[rVV10] As4 O1 S3 (P1) (remark: doubtful: the cell and its end members may not have kept one structure): energy of mixing from AsS and AsO in the C2/m structure = 16.19 meV/atom
[r2SCAN meta-GGA] Ge2 Ni1 Ru1 Sr1 (I-4m2), under biaxial strain of -3% in the (001) plane: volume = 18 Å³/atom
[DFT-LDA] Cd1 Pb1 Te2 (P3m1) (remark: doubtful): mean electron effective mass = 0.33 m_e
[r²SCAN+D3(BJ)] Mg1 Na1 O2 Rb1 (C2/c), under biaxial strain of -1.5% in the (001) plane: lowest optical phonon at the zone centre (negative if imaginary) = 64.27 cm⁻¹, mean electronic relative permittivity = 2.846, long-wavelength refractive index (mean over directions) = 1.687
[optB86b-vdW] Mo3 Se7 Ta1 Te1 (P3m1): density of states within about 0.4 eV of the Fermi level = 0.244 states/eV per atom
[DFT (PBEsol)] Ga1 N1 (P6_3/mmc) (remark: without LO-TO splitting): highest zone-center phonon frequency = 595 cm-1; vs experiment: Ga1 N1 (F-43m): highest zone-centre phonon = 552 cm⁻¹
[r²SCAN+D3(BJ)] Ga4 Se1 Te3 (Pm), strained +3% in shear between [100] and [010]: mean distance to the nearest neighbour = 2.513 Å, shortest distance from Ga to its first shell of neighbours = 2.425 Å, longest distance from Ga to its first shell of neighbours = 2.683 Å
[DFT-LDA] Au1 Nb1 (Cmme): volume = 17 Å³/atom
[DFT (PBEsol)] TaAs (I41md): formation energy = -0.6 eV/atom
[TASK] Cd3 Mg1 S3 Te1 (R3m): hole mass (harmonic mean over directions) = 0.513 m_e
[WC] In1 Ti2 W1 (P4/mmm): density of states within about 0.2 eV of the Fermi level = 0.668 states/eV per atom, mean Fermi velocity = 3.328 10⁵ m/s
[r2SCAN meta-GGA] Co4 Lu3 Y1 (Cm): volume = 19 Å³/atom
[PET-OMAD-S (machine-learned potential)] C4 Ge1 Sn5 (Cm): volume = 18 Å³/atom
[r2SCAN meta-GGA] Al1 In1 S3 (R3c), -1.5% uniaxial deformation along [0001]: calculated smallest direct gap = 2.412 eV
[DFT (PBEsol)] Al5 V2 Zn1 (Cmmm): formation energy = -0.2 eV/atom
[DFT (PBEsol)] AgZnAsO4 (I-4) (remark: doubtful): hole mass (harmonic mean over directions) = 2.152 m_e
[DFT (PBEsol)] Cs1 I6 In1 Sr1 (P312) (remark: doubtful): hole mass (harmonic mean over directions) = 4.207 m_e
[HSE06 hybrid DFT] cubic CaGeO3 perovskite: calculated band gap = 2.8 eV
[PET-OMat-S (machine-learned potential)] Hf1 Ti3 (Cmcm): formation energy = 0.0 eV/atom
[SCAN] Y3CuGa2Al3 (P-62m): formation energy = -0.7 eV/atom
[vdW-DF2] Ge1 Pb1 S2 Se2 (C2/m): lowest optical phonon at the zone centre (negative if imaginary) = -162.3 cm⁻¹
[BEEF-vdW] LuScSi2O7 (C2): volume = 12 Å³/atom
[DFT (PBEsol)] chalcostibite CuSbS2, +1% uniaxial deformation along [001] (remark: without LO-TO splitting): highest zone-center phonon frequency = 341 cm-1; vs experiment: CuSbS2 (chalcostibite, Pnma): highest zone-centre phonon = 335 cm⁻¹ (film, Raman)
[GW (G₀W₀@HSE06)] Ca1 O3 Sr2 (P-3m1), +1% biaxial (0001) strain at constant perpendicular cell length: calculated smallest direct gap = 5.968 eV